| Crystal | Symmetry | Case | Theory | Remark | Result | experiment |
|---|---|---|---|---|---|---|
| potassium lanthanum hafnium oxide (KLaHf2O6) | Fm-3m, #225 | - | DFT (PBE) | - | ⟨ε∞⟩ 4.868; zero-frequency electronic refractive index (directional average) 2.206; Δn (ne − no) 0.000 | - |
| TiHf4C2N3 | Cm, #8 | - | DFT (r2SCAN) | - | near-Fermi-level density of states (DOS, window half-width ≈ 0.4 eV) 0.245 states/eV per atom | - |
| zinc-blende GaP | F-43m | - | MS2 | doubtful: it includes the strain energy of another functional's geometry | formation enthalpy -0.41 eV atom⁻¹ | formation enthalpy -103.8 kJ/mol (from red phosphorus) |
| Sn3S4TeSe | P3m1, #156 | - | DFT (PBE) | - | near-Fermi-level density of states (DOS, window half-width ≈ 0.4 eV) 0.198 states/eV per atom | - |
| Na (sodium) | R-3m, #166 | - | PET-MAD-S 1.6 (machine-learned potential) | - | mean atomic volume 37.6 Å3/atom | Na (Im-3m): volume 37.98 Å³/atom (78 K, diffraction) |
| MoW2Si4Ge2 | C2, #5 | (001) face, 6.7 Å thin film | HSEsol | - | vacuum work function 4.46 eV | - |
| TaAsP | - | (100)-oriented film, approximately 12 Å thick, indexed in the unit cell of the ordered structure | DFT (PBEsol) | - | vacuum work function 4.70 eV | - |
| iron nickel boride (FeNiB) | - | (010)-oriented film, approximately 8 Å in thickness, {100}-oriented in the parent tetragonal frame, manganese in place of the outermost iron | DFT (r2SCAN) | - | vacuum work function 3.68 eV | - |
| LiZn | - | (111) film, about 14 Å thick, with Ga for the outermost Zn | LDA (VWN) | - | near-Fermi-level density of states (DOS, window half-width ≈ 0.2 eV) 0.314 states/eV per atom | - |
| HgTe (mercuric telluride) | I-4m2, #119 | (100) face, 5.9 Å thin film | DFT (PBE) | - | vacuum work function 4.87 eV | HgTe (F-43m): work function 5.9 eV |
| zirconium platinum silicide (ZrPtSi) | F-43m, #216 | (110) face, 6.4 Å thin film | DFT (PBEsol) | - | surface energy γ 2.19 J/m^2 | - |
| WC-type niobium mononitride | - | (11-20) face, 8.9 Å thin film | MACE-MPA-0 (machine-learned potential) | - | surface energy γ 2.39 J/m^2 | - |
| alpha-Si3N4 | P31c | neutral N vacancy (site 2 of 4), 28-atom cell, N-rich | rSCAN | doubtful: it includes the strain energy of another functional's geometry | defect formation enthalpy ΔHf 6.36 eV | - |
| SnHfS2Se2 | Pm, #6 | two-dimensional crystal, 1-layer | LAK | doubtful | vacuum work function 6.04 eV | - |
| intermetallic W3Mo2 | C2/m, #12 | (001) face, 10.0 Å thin film | DFT (PBEsol) | - | average nearest-neighbor distance ⟨dNN⟩ 2.638 angstrom; slab thickness between the outermost nuclei 8.564 angstrom; shortest interatomic distance 2.581 angstrom | - |
| WGeSi | P4/nmm, #129 | (100) face, 8.1 Å thin film | DFT (PBEsol) | - | average nearest-neighbor distance ⟨dNN⟩ 2.573 angstrom; slab thickness between the outermost nuclei 6.807 angstrom; shortest interatomic distance 2.498 angstrom | - |